Lattice constant c: theory against experiment

NaCd4As3 (R-3m). Calculations give 34 Å with r²SCAN. Measurements give 33.681 Å (200 K, diffraction).

hcp Er. Calculations give 5.558 Å with GGA-PBE, 5.7 Å with r²SCAN and 5.679 Å with GGA-PBEsol. Measurements give 5.587 Å (hcp).

SrP (P-62m). Calculations give 6.052 Å with r²SCAN and 5.959 Å with GGA-PBEsol. In the lab it is 6.031 Å (diffraction).

Lu2Zn17 (R-3m). Calculations give 13.12 Å with GGA-PBE, 12.9 Å with r²SCAN and 12.83 Å with GGA-PBEsol. In the lab it is 13.102 Å (diffraction).

chalcopyrite LiInSe2. Calculations give 11.86 Å with GGA-PBE, 11.72 Å with HSE and 11.66 Å with GGA-PBEsol. Experiment gives 11.81 Å (powder).

Fe4Ta2O9 (P-3c1). Calculations give 14.34 Å with GGA-PBE. Experiment gives 14.238 Å (trigonal corundum-derived, 296 K, powder XRD).

NdCo9Si4 (I4/mcm). Calculations give 11.47 Å with GGA-PBE. Measurements give 11.509 Å (tetragonal derivative of NaZn13 type, x-ray diffraction).

telluronevskite (Bi3TeSe2) (P-3m1). Calculations give 22.92 Å with PBE+D3(BJ). Experiment gives 23.25 Å (bulk, JCPDS diffraction card).

delafossite YCuO2 (R-3m). Calculations give 16.93 Å with GGA-PBEsol, 17.12 Å with GGA-PBE and 17.12 Å with HSE. Experiment gives 17.136 Å (delafossite) and 17.13 Å (3-layer polytype, powder).

Na2Mn3Cl8 (R-3m). Calculations give 19.55 Å with r²SCAN and 19.49 Å with GGA-PBEsol. Measurements give 19.591 Å (powder, 300 K, X-ray and neutron diffraction).

hexagonal Ag2O (P-3m1). Calculations give 4.883 Å with r²SCAN, 4.934 Å with LDA and 4.984 Å with GGA-PBE. Experiment gives 4.941 Å (anti-CdI2 type, high-temperature/high-pressure form).

NaLaO2 (I41/amd). Calculations give 11.36 Å with GGA-PBEsol and 11.53 Å with GGA-PBE. Measurements give 11.29 Å (α-LiFeO2 type).